DFT results

β-Y2Si2O7 (space group C2/m), -2% biaxial strain in the (100) plane
functional: SevenNet-l3i5 (machine-learned potential)
cell volume per atom: 13.1 A^3/atom
experiment: unstrained Y2Si2O7 (C2/m): volume = 12.91 Å³/atom (100 K, diffraction)